{"compound": "Co4Ga3V", "space_group": "I4/mmm", "method": "WC", "magnetic moment per atom [Bohr magnetons per atom]": 0.3}
{"compound": "Nb3Sn2", "space_group": "P4/mbm", "measured": "Nb3Sn2 (orthorhombic): band gap = 0 eV (a metal, no gap)", "method": "PBEsol", "calculated energy gap [eV]": 0.0}
{"compound": "Li2O4U", "space_group": "Cmmm", "method": "r²SCAN", "density ρ [g/cc]": 5.862, "mean nearest-neighbor separation [Å]": 2.027, "lattice parameter b [Å]": 8.384, "cell parameter along the c axis [Å]": 3.489, "avg. NN distance at the Li site (6 neighbors) [Å]": 2.254}
{"compound": "Br2IRb", "space_group": "R-3m", "system": "[0001] axis strained by +2.4%, remaining dimensions unchanged", "method": "r2SCANh+SOC", "calculated smallest valence-to-conduction band gap at the same k-point [eV]": 2.849}
{"compound": "MnGa4", "space_group": "Im-3m", "system": "+1.5% shear strain between [110] and [001]", "measured": "unstrained MnGa4 (cubic PtHg4 type, Im-3m): ordered moment = 0.8 μB (for Mn, 1.5 K, neutron powder diffraction)", "method": "r²SCAN", "remark": "not the ground state", "density of electronic states g(E) within roughly 0.2 eV on either side of the Fermi level [states/eV per atom]": 0.281, "degree of spin polarisation around EF [%]": 68.26, "maximum local spin moment [μ_B]": 1.146, "strain energy Es [meV per atom]": 0.858, "shear component of the stress tensor [GPa]": 1.077}
{"compound": "RuTaW2", "space_group": "Fm-3m", "method": "WC", "volume [Å³ per atom]": 16}
{"compound": "AgAlO8Se2", "space_group": "C2/m", "system": "P = 2 GPa", "method": "r²SCAN", "remark": "doubtful", "hole effective mass (harmonic mean over directions) [m_0]": 4.634}
{"compound": "Sn3U", "space_group": "P4/mmm", "system": "+4.5% isotropic strain within the (110) plane", "method": "MGGAC", "density of electronic states g(E) within roughly 0.4 eV on either side of the Fermi level [states/eV per atom]": 0.533, "maximum local spin moment [μ_B]": 2.629}